crystal & space group & theory & volume [Å³/atom] & measured \\
\hline
triclinic C₂₀H₃₄N₄O₈ & P1̄ & r²SCAN+rVV10 & 7.9 & - \\
orthorhombic Cd₂ZnSnF₈ & Cmmm & DFT-r2SCAN & 15.0 & - \\
HfPtIn & P-62m & DFT-r2SCAN & 19.2 & - \\
orthorhombic Zr₂Pt₃Al₅ & Cmc2₁ & DFT-r2SCAN & 16.9 & - \\
hexagonal Cs₃Fe₂Br₉ & P6₃/mmc & r²SCAN+U+rVV10 & 32.6 & volume 32.70 Å³/atom (299 K, diffraction) \\
monoclinic CsBaCr₃F₁₂ & C2/c & r²SCAN+U & 15.5 & volume 15.51 Å³/atom (diffraction) \\
orthorhombic YFe₆Ge₆ & Cmcm & DFT-r2SCAN & 14.3 & - \\
Rb2LaBiTe4 & P2/m & r²SCAN+rVV10 & 39.4 & - \\